DFT results

compound & space group & system & experimental value & theory & remark & top optical phonon [cm-1] \\
\hline
BaRh$_2$Sn$_2$ & I4/mmm & - & - & DFT (PBEsol) & without LO-TO splitting & 223 \\
InGa3Sb4 & Cm & - & - & r2SCAN meta-GGA & without LO-TO splitting & 217 \\
ZrPdAg$_2$ & I4/mmm & - & - & HSE06 hybrid DFT & without LO-TO splitting & 191 \\
ZrSe$_2$ (zirconium(IV) selenide) & P6$_3$mc & fixed TiSe$_2$ cell & - & rVV10 & without LO-TO splitting & 277 \\
CaSb$_2$SnO$_6$ & R3 & - & - & MACE-MPA-0 (machine-learned potential) & without LO-TO splitting & 641 \\
ScHfZr3 & Cm & +0.8% biaxial strain in the (001) plane & - & r2SCAN meta-GGA & without LO-TO splitting & 197 \\
Ga$_2$AlPSb$_2$ & I-4m2 & - & - & PET-MAD-S 1.6 (machine-learned potential) & without LO-TO splitting & 348 \\
D019 WCo$_3$ & - & - & - & HSEsol & doubtful; without LO-TO splitting & 337 \\
AgGa$_5$Te$_8$ & P-42m & - & - & PET-OMat-S (machine-learned potential) & without LO-TO splitting & 220 \\
rock-salt NaCl & Fm-3m & +1.6% (110) biaxial strain & NaCl (Fm-3m): highest zone-centre phonon = 164 cm⁻¹ (film, far-infrared transmission) & DFT (PBEsol) & without LO-TO splitting & 166 \\
LaMo$_2$Si$_2$C & P4/mmm & +2.4% [110] uniaxial strain & - & r2SCAN meta-GGA & without LO-TO splitting & 493 \\
Pd$_4$S (tetrapalladium sulfide) & P-42$_1$c & +2% [110] uniaxial strain & - & HSE06 hybrid DFT & without LO-TO splitting & 357 \\